DFT results

We ran rev-vdW-DF2 on alpha-platinum dioxide (space group P6_3mc) (-2% biaxial strain parallel to (0001)) (remark: without LO-TO splitting) and found that its ω_max(Γ) is 596 cm⁻¹. As measured, unstrained PtO2 (α, P-3m1) has a highest zone-centre phonon of 560 cm⁻¹ (Eg, highest of Raman-active modes only, Raman scattering).
We ran MACE-MPA-0 (machine-learned potential) on Mg4Zn3HgAs4 (space group P1) (remark: doubtful: it relaxed to a cell whose proportions differ from the given one's by over 8%; without LO-TO splitting) and found that its ω_max(Γ) is 235 cm⁻¹.
We ran PET-OMAD-S (machine-learned potential) on Ga2Al3P2Sb3 (space group R3m) (at 3 GPa) (remark: without LO-TO splitting) and found that its ω_max(Γ) is 391 cm⁻¹.
When MgSc3Ag2 (space group P4/mmm) is calculated with GGA-PBEsol (remark: without LO-TO splitting), the ω_max(Γ) is 261 cm⁻¹.
When Pb2SeTe (space group P3m1) (at 0.5 GPa) is calculated with PET-MAD-S 1.6 (machine-learned potential) (remark: without LO-TO splitting), the ω_max(Γ) is 144 cm⁻¹.
We ran LDA on PtAu (space group R-3m) (remark: without LO-TO splitting) and found that its ω_max(Γ) is 181 cm⁻¹.
We ran r²SCAN on TiCu3Al2 (space group P4/mmm) (remark: without LO-TO splitting) and found that its ω_max(Γ) is 305 cm⁻¹.
We ran GGA-PBEsol on Al8Ga (space group I4/mmm) (remark: without LO-TO splitting) and found that its ω_max(Γ) is 280 cm⁻¹.
When Ti6HfSiC4 (space group P-6m2) is calculated with PET-MAD-S 1.6 (machine-learned potential) (remark: without LO-TO splitting), the ω_max(Γ) is 629 cm⁻¹.
When KSrIrH6 (space group F-43m) is calculated with GGA-PBEsol (remark: without LO-TO splitting), the ω_max(Γ) is 2010 cm⁻¹.
We ran optPBE-vdW on LuCuSe2 (space group R-3m) (remark: without LO-TO splitting) and found that its ω_max(Γ) is 297 cm⁻¹.
We ran PET-OMat-S (machine-learned potential) on CaMgGe (space group F-43m) (remark: without LO-TO splitting) and found that its ω_max(Γ) is 214 cm⁻¹.
We ran r²SCAN on TaRu3In2 (space group P4/mmm) (remark: without LO-TO splitting) and found that its ω_max(Γ) is 242 cm⁻¹.
We ran GGA-PBEsol on HgZn4Se2Te3 (space group R3m) (-2.4% uniaxial strain parallel to [11-20]) (remark: without LO-TO splitting) and found that its ω_max(Γ) is 216 cm⁻¹.
When Al2B3N5 (space group R3m) (-2.25% biaxial strain parallel to (0001)) is calculated with GGA-PBEsol (remark: without LO-TO splitting), the ω_max(Γ) is 1220 cm⁻¹.
When SbRh3 (space group Pm-3m) is calculated with HSE (remark: without LO-TO splitting), the ω_max(Γ) is 244 cm⁻¹.
We ran r²SCAN on InGaSTe2 (space group Cc) (-0.5% biaxial strain parallel to (001)) (remark: without LO-TO splitting) and found that its ω_max(Γ) is 370 cm⁻¹.
We ran r²SCAN on WC-type MoN (space group P-6m2) (remark: without LO-TO splitting) and found that its ω_max(Γ) is 504 cm⁻¹.
When BaGeAs2O8 (space group C2/m) (+0.5% biaxial strain parallel to (001)) is calculated with SevenNet-l3i5+D3(BJ) (machine-learned potential) (remark: without LO-TO splitting), the ω_max(Γ) is 880 cm⁻¹.
We ran r²SCAN on InAl4Sb4As (space group Cm) (remark: without LO-TO splitting) and found that its ω_max(Γ) is 335 cm⁻¹.
When MgTi2Zr (space group P4mm) is calculated with GGA-PBEsol (remark: without LO-TO splitting), the ω_max(Γ) is 270 cm⁻¹.
When KNaCdS2 (space group I-4m2) is calculated with r2SCAN+D3(BJ) (remark: without LO-TO splitting), the ω_max(Γ) is 303 cm⁻¹.
When antifluorite lithium oxide (+4.5% uniaxial strain parallel to [001]) is calculated with HSE (remark: without LO-TO splitting), the ω_max(Γ) is 543 cm⁻¹. Experimentally, unstrained Li2O (antifluorite, Fm-3m) has a highest zone-centre phonon of 520 cm⁻¹ (powder, Raman spectroscopy).
When CdHfO3 (cadmium hafnate) (space group R-3) (+1.6% biaxial strain parallel to (10-10)) is calculated with PET-OMAD-S (machine-learned potential) (remark: without LO-TO splitting), the ω_max(Γ) is 628 cm⁻¹.